| Crystal | Symmetry | System | Functional | Remark | Result | experiment |
|---|---|---|---|---|---|---|
| hexagonal FeSe | P63/mmc | (11-20) surface, 5.7 Å film | DFT (PBE) | - | work function Φ 4.85 eV | FeSe (P4/nmm): work function 5.05 eV (on the (001) face, by laser photoemission, on a cleaved crystal) |
| vacancy-ordered double perovskite rubidium hexabromotellurate | - | K incorporated on the Rb sublattice, 1 in 8 | AM05 | - | substitution energy E_sub 0.23 eV | - |
| SnSSe | P3m1 | neutral F interstitial, 24-atom cell, from the pure elements | optB88-vdW | doubtful: it includes the strain energy of another functional's geometry | ΔE_f -1.61 eV | - |
| In₃AlSb₂As₂ | Cmm2 | - | MACE-MPA-0 (machine-learned potential) | - | V/N 31.1 Å³ per atom | - |
| gadolinium scandate (GdScO₃) | Pnma | - | DFT (PBE) | - | V/N 12.8 Å³ per atom | volume 12.47 Å³/atom (diffraction) |
| Si₇C | P4̄3m | N incorporated on the Si sublattice (next to 1 C), 1 in 28 | PBE+D3(BJ) | - | electronic DOS in a window of about ±0.4 eV centered on the Fermi energy 0.136 states/eV per atom | - |
| hafnium tin oxide HfSnO₄ | I4₁md | N incorporated on the O sublattice (next to 2 Hf and 1 Sn), 6.25% N | DFT (PBEsol) | - | total spin magnetic moment of the cell 0.998 μ_B; highest spin magnetic moment among all atomic sites 0.526 μ_B | - |
| W₂HfGeO₈ | Immm | - | DFT (PBEsol) | - | crystal density 9.409 g/cc; nearest-neighbor distance averaged over all atoms 1.950 Å; cell parameter a 5.907 Å; unit cell dimension b 6.554 Å; unit cell dimension c 6.809 Å; average distance between W and its 6 nearest neighbours 2.028 Å | - |
| W₃Ge₂Si₄ | Fmm2 | - | PET-OMAD-S (machine-learned potential) | - | G_VRH 158.4 GPa; VRH Young's modulus 378.0 GPa | - |
| aluminium phosphate (AlPO₄) | I4̄ | (100) surface plane, 7.6 Å film | PET-OMAD-S (machine-learned potential) | - | specific surface energy 1.08 J/m^2 | - |
| GeSiN₂O | Cc | (010) surface plane, 11.2 Å film | DFT (LDA) | - | E_vac − E_CBM 4.43 eV | - |
| SnGeSi₂O₈ | P1 | - | DFT (r2SCAN) | doubtful: it includes the strain energy of another functional's geometry | formation energy from the elements -2.31 eV/atom | - |
| cadmium mercury telluride CdHgTe₂ | Pmn2₁ | (100) surface plane, 4.6 Å film | HSEsol | - | computed minimum direct band gap 2.601 eV | - |
| B₂PN | - | 2D sheet | DFT (PBE) | - | E_vac − E_CBM 3.18 eV | - |
| 2H-SnS2 | P-3m1 | sheet, 4 layers | r2SCAN+rVV10 | - | E_vac − E_CBM 5.22 eV | SnS2 (P-3m1): electron affinity 4.16 eV (single crystal, 300 K, slight surface contamination, possible band bending, XPS and IPES) |
| zinc cadmium oxide ZnCdO₂ | P4/mmm | (110) surface plane, 4.6 Å film | DFT (PBE) | doubtful | electronic DOS in a window of about ±0.2 eV centered on the Fermi energy 0.052 states/eV per atom | - |
| Cd₃Br₄Cl₂ | P1̄ | 2D sheet, 2 layers | r2SCAN+D4 | doubtful | direction-averaged hole mass m_h (harmonic mean) 1.633 m₀ | - |
| GaInZn₂Sc₂O₈ | Cm | neutral Sc vacancy (site 2 of 2), 28-atom cell, from the pure elements | PET-OMat-S+D3(BJ) (machine-learned potential) | - | ΔE_f 11.81 eV | - |
| zirconium niobium carbide ZrNbC₂ | R3̄m | (112̄0) surface plane, 9.6 Å film | DFT (PBEsol) | - | specific surface energy 3.42 J/m^2 | - |
| scandium indium aluminum nitride ScIn₂AlN₄ | Pmmm | - | DFT (PBE) | - | average distance between In and its 6 nearest neighbours 2.268 Å | - |
| ZrHf₂CN₂ | P3̄m1 | - | DFT (r2SCAN) | - | electronic DOS in a window of about ±0.2 eV centered on the Fermi energy 0.256 states/eV per atom | - |
| Si₂GeSn | Pmm2 | vanadium incorporated on the Si sublattice (next to 2 Si and 2 Sn), under -2.4% of biaxial strain in the (001) plane ({001} on the underlying tetragonal axes), 1 in 16 | DFT (LDA) | doubtful: the moment doesn't fit the electron count, so bands are partly filled on this k-mesh | total spin magnetic moment of the cell 1.747 μ_B; highest spin magnetic moment among all atomic sites 1.775 μ_B | - |
| calcium nitride hydride (Ca₂NH) | P3̄m1 | (112̄0) surface plane, 7.0 Å film | PBEsol+D3 | - | E_vac − E_CBM 1.54 eV | - |
| Ga-Al compound GaAl | R3̄m | Hg incorporated on the Ga sublattice, 1 in 25 | DFT (PBEsol) | - | cell parameter a 2.876 Å; unit cell dimension c 14.34 Å; mean dopant–neighbour distance over the 12 closest atoms 2.933 Å; change in cell volume per atom 0.824 % | - |
| Ta | Im-3m | - | DFT (PBEsol) | - | V/N 17.7 Å³ per atom | volume 18.06 Å³/atom (diffraction) |
| rutile TiO2 | P42/mnm | Cl substituting for O, 1 in 16 | DFT (PBEsol) | - | cell parameter a 4.674 Å; unit cell dimension c 2.979 Å; mean dopant–neighbour distance over the 3 closest atoms 2.369 Å; change in cell volume per atom 4.673 % | - |
| Ge2TeSe | - | sheet | PW91 | doubtful: it includes the strain energy of another functional's geometry | ΔE_mix vs. isostructural 2D GeSe and 2D GeTe 6.952 meV/atom | - |
| MgCdZn2SeTe3 | Pm | - | DFT (PBE) | - | average distance between Cd and its 4 nearest neighbours 2.802 Å; average distance between Mg and its 4 nearest neighbours 2.749 Å | - |
| LiAsSe₂ | Cc | (010) surface plane, 5.4 Å film | DFT (PBEsol) | - | computed E_gap 0.92 eV | bulk LiAsSe2 (Cc): band gap 1.11 eV (powder) |
| Al2PAs | P-4m2 | (100) surface, 17.9 Å film | DFT (PBE) | - | ionization potential 5.44 eV | - |
| tungsten molybdenum nitride WMo₃N₄ | P3̄m1 | neutral N vacancy (next to 6 Mo), 32-atom cell, from the pure elements | DFT (PBE) | - | ΔE_f 1.13 eV | - |
| orthorhombic magnesium silicon nitride | - | neutral N vacancy (site 1 of 2), 32-atom cell | HSE06@PBE | - | computed widest gap in the density of states around E_F 1.833 eV; computed energy gap between occupied and unoccupied states 1.231 eV; total spin magnetic moment of the cell 1 μ_B; highest spin magnetic moment among all atomic sites 0.142 μ_B | undoped MgSiN2 (Pna21): band gap 5.6 eV (X-ray emission and absorption) |